Calculated properties

When Cu1 O2 Sn1 in P4/nmm is calculated with MACE-MPA-0 (machine-learned potential), the Hill shear modulus is 20.44 GPa, the E_VRH is 54.84 GPa, the elastic stiffness constant C11 is 136.0 GPa, the elastic stiffness constant C12 is 85.51 GPa, the elastic stiffness constant C13 is 37.18 GPa and the elastic stiffness constant C33 is 45.25 GPa. We ran PET-OMAD-S (machine-learned potential) on rock-salt TaC (at 3 GPa) and found that its Hill shear modulus is 159.5 GPa, its E_VRH is 410.3 GPa, its elastic stiffness constant C11 is 691.2 GPa, its elastic stiffness constant C12 is 134.3 GPa, its elastic stiffness constant C44 is 107.9 GPa and its VRH Poisson's ratio is 0.286. As measured, TaC (B1, Fm-3m) at ambient pressure has a C11 of 595 GPa (single crystal, ultrasonics), a C12 of 150 GPa (single crystal, neutron data) and a C44 of 190 GPa (single crystal, neutron data). As measured, TaC (Fm-3m) at ambient pressure has a shear modulus of 216 GPa (room-temperature experiment of Brown et al. 1966), a Young's modulus of 537 GPa (room-temperature experiment of Brown et al. 1966) and a Poisson's ratio of 0.24 (298 K). When cubic SrTiO₃ in Pm3̄m is calculated with GGA-PBEsol, the Hill shear modulus is 117.7 GPa, the E_VRH is 291.7 GPa, the elastic stiffness constant C11 is 350.6 GPa, the elastic stiffness constant C12 is 103.7 GPa and the elastic stiffness constant C44 is 114.1 GPa. Measurements on it find a shear modulus of 115 GPa, a Young's modulus of 285 GPa, a C11 of 315.6 GPa (single crystal, 300 K), a C12 of 102.5 GPa (single crystal, 293 K, ultrasonic) and a C44 of 123.6 GPa (cubic, single crystal). We ran PBE+D3 on LiBiF4 in R-3m and found that its Hill shear modulus is 17.56 GPa, its E_VRH is 47.20 GPa, its elastic stiffness constant C11 is 106.0 GPa, its elastic stiffness constant C12 is 63.41 GPa and its elastic stiffness constant C13 is 33.85 GPa. We ran MACE-MPA-0 (machine-learned potential) on C2 Si1 Ta1 Ti2 in P3m1 and found that its Hill shear modulus is 138.6 GPa, its E_VRH is 341.5 GPa, its elastic stiffness constant C11 is 410.2 GPa, its elastic stiffness constant C12 is 138.4 GPa, its elastic stiffness constant C13 is 126.3 GPa and its elastic stiffness constant C33 is 322.1 GPa. We ran MACE-MPA-0 (machine-learned potential) on Nb1 O6 Pb2 Sc1 in Amm2 and found that its Hill shear modulus is 44.30 GPa, its E_VRH is 114.7 GPa, its VRH Poisson's ratio is 0.294, its polycrystalline longitudinal sound velocity is 4.529 km s⁻¹, its vt (polycrystal) is 2.446 km s⁻¹ and its θD from elastic constants is 333.0 K. We ran MACE-MPA-0 (machine-learned potential) on O6 Sr2 Ti1 Zr1 in P4/mmm and found that its Hill shear modulus is 94.11 GPa, its E_VRH is 236.2 GPa, its elastic stiffness constant C11 is 286.8 GPa, its elastic stiffness constant C12 is 111.9 GPa, its elastic stiffness constant C13 is 85.90 GPa and its elastic stiffness constant C33 is 304.4 GPa. We ran GFN1-xTB (tight binding) on N8 Si5 Zr1 in I4̄ (remark: doubtful: the cell is unstable against strain in DFT) and found that its Hill shear modulus is 59.32 GPa, its E_VRH is 161.5 GPa, its elastic stiffness constant C11 is 249.5 GPa, its elastic stiffness constant C12 is 183.9 GPa, its elastic stiffness constant C13 is 160.9 GPa and its elastic stiffness constant C33 is 241.9 GPa. When Fe1 Mn1 Pt6 in P4/mmm is calculated with PET-OMat-S (machine-learned potential), the Hill shear modulus is 77.68 GPa, the E_VRH is 205.6 GPa, the elastic stiffness constant C11 is 263.6 GPa, the elastic stiffness constant C12 is 160.4 GPa, the elastic stiffness constant C13 is 159.5 GPa and the elastic stiffness constant C33 is 262.3 GPa. We ran PET-OMat-S (machine-learned potential) on Ag1 Br1 Cl1 Li1 in P3m1 and found that its Hill shear modulus is 5.01 GPa, its E_VRH is 14.07 GPa, its elastic stiffness constant C11 is 29.80 GPa, its elastic stiffness constant C12 is 20.86 GPa, its elastic stiffness constant C13 is 20.09 GPa and its elastic stiffness constant C33 is 36.16 GPa. We ran SevenNet-0 (machine-learned potential) on Ag1 Mn6 N2 Zn1 in P4/mmm and found that its Hill shear modulus is 38.88 GPa, its E_VRH is 98.16 GPa, its elastic stiffness constant C11 is 134.0 GPa, its elastic stiffness constant C12 is 35.66 GPa, its elastic stiffness constant C13 is 32.82 GPa and its elastic stiffness constant C33 is 149.4 GPa. When ordered In₀.₇₅Ga₀.₂₅Sb in P4̄3m is calculated with PET-OMat-S (machine-learned potential), the Hill shear modulus is 18.44 GPa, the E_VRH is 47.41 GPa, the elastic stiffness constant C11 is 52.30 GPa, the elastic stiffness constant C12 is 29.00 GPa, the elastic stiffness constant C44 is 25.10 GPa and the VRH Poisson's ratio is 0.285. We ran GFN1-xTB (tight binding) on wurtzite InN in P6₃mc and found that its Hill shear modulus is 28.56 GPa, its E_VRH is 76.24 GPa, its elastic stiffness constant C11 is 118.8 GPa, its elastic stiffness constant C12 is 56.99 GPa, its elastic stiffness constant C13 is 52.35 GPa and its elastic stiffness constant C33 is 131.1 GPa. As measured, InN (P63mc) has a C12 of 104 GPa (298 K). As measured, InN (P63mc) has a C11 of 225 GPa (film, grazing-incidence inelastic x-ray scattering), a C13 of 108 GPa (film, grazing-incidence inelastic x-ray scattering) and a C33 of 265 GPa (film, grazing-incidence inelastic x-ray scattering). We ran MACE-MPA-0+D3(BJ) (machine-learned potential) on rutile HfO2 in P42/mnm and found that its Hill shear modulus is 103.6 GPa, its E_VRH is 268.3 GPa, its total energy with respect to the P21/c structure is 37.85 meV/atom, its VRH Poisson's ratio is 0.295, its polycrystalline longitudinal sound velocity is 6.201 km s⁻¹ and its vt (polycrystal) is 3.343 km s⁻¹. Experiment gives HfO2 (P21/c) a shear modulus of 109.2 GPa (powder, sonic resonance at room temperature). Experiment gives HfO2 (monoclinic, P21/c) a Young's modulus of 240 GPa (298 K). Experiment gives HfO2 (phase not stated) a Poisson's ratio of 0.25 (bulk value). When Hg6 S3 Se2 Te1 in P3m1 is calculated with MACE-MPA-0 (machine-learned potential), the Hill shear modulus is 13.51 GPa, the E_VRH is 36.53 GPa, the elastic stiffness constant C11 is 63.49 GPa, the elastic stiffness constant C12 is 31.04 GPa, the elastic stiffness constant C13 is 27.20 GPa and the elastic stiffness constant C33 is 73.23 GPa. We ran SevenNet-0 (machine-learned potential) on Co3 Cu1 in P6̄m2 and found that its Hill shear modulus is 49.53 GPa, its E_VRH is 135.5 GPa, its elastic stiffness constant C11 is 329.1 GPa, its elastic stiffness constant C12 is 182.5 GPa, its elastic stiffness constant C13 is 79.29 GPa and its elastic stiffness constant C33 is 250.9 GPa. We ran PET-OMat-S (machine-learned potential) on C1 Ta1 Zr1 in P3m1 and found that its Hill shear modulus is 72.37 GPa, its E_VRH is 189.6 GPa, its elastic stiffness constant C11 is 327.6 GPa, its elastic stiffness constant C12 is 82.11 GPa, its elastic stiffness constant C13 is 87.53 GPa and its elastic stiffness constant C33 is 329.2 GPa. We ran MACE-MPA-0 (machine-learned potential) on ordered Nb₀.₂₅Ta₀.₇₅Co₂ in P3m1 and found that its Hill shear modulus is 68.74 GPa, its E_VRH is 186.7 GPa, its elastic stiffness constant C11 is 334.5 GPa, its elastic stiffness constant C12 is 174.1 GPa, its elastic stiffness constant C13 is 165.0 GPa and its elastic stiffness constant C33 is 301.8 GPa. When Ge1 O8 Si1 W2 in Pm is calculated with SevenNet-l3i5+D3(BJ) (machine-learned potential) (remark: doubtful: it relaxed to a cell whose proportions differ from the given one's by over 8%), the Hill shear modulus is 81.16 GPa and the E_VRH is 219.1 GPa. We ran SCC-DFTB (tight binding) on Si in Ia-3 and found that its Hill shear modulus is 59.26 GPa, its E_VRH is 148.6 GPa, its total energy with respect to the Cmcm structure is 73.67 meV/atom, its VRH Poisson's ratio is 0.254, its empirically predicted hardness HV is 8.948 GPa and its polycrystalline longitudinal sound velocity is 8.446 km s⁻¹. In experiments on Si (Fd-3m), the shear modulus is 66.6 GPa (isotropic aggregate from single-crystal data), the Young's modulus is 165 GPa, the microindentation hardness is 11.27 GPa and the longitudinal speed of sound is 9.04 km/s. In experiments on Si (cubic, Fd-3m), the Poisson's ratio is 0.28. We ran PET-OMAD-S (machine-learned potential) on CsNaClI in R3m and found that its Hill shear modulus is 4.71 GPa, its E_VRH is 12.72 GPa, its elastic stiffness constant C11 is 16.48 GPa, its elastic stiffness constant C12 is 11.47 GPa, its elastic stiffness constant C13 is 12.40 GPa and its elastic stiffness constant C33 is 24.57 GPa. We ran PET-MAD-S 1.6 (machine-learned potential) on Ge3SSeTe in P3m1 (remark: doubtful: it relaxed to a cell whose proportions differ from the given one's by over 8%) and found that its Hill shear modulus is 22.07 GPa, its E_VRH is 53.89 GPa, its elastic stiffness constant C11 is 85.97 GPa, its elastic stiffness constant C12 is 25.05 GPa, its elastic stiffness constant C13 is 23.05 GPa and its elastic stiffness constant C33 is 26.78 GPa. We ran GGA-PBEsol on B1 In5 N6 in P31m and found that its Hill shear modulus is 69.24 GPa, its E_VRH is 181.2 GPa, its elastic stiffness constant C11 is 250.5 GPa, its elastic stiffness constant C12 is 115.6 GPa, its elastic stiffness constant C13 is 101.4 GPa and its elastic stiffness constant C33 is 280.5 GPa. When Ag3 Cu3 In2 in Pmm2 is calculated with PET-OMat-S (machine-learned potential), the Hill shear modulus is 32.87 GPa and the E_VRH is 87.96 GPa.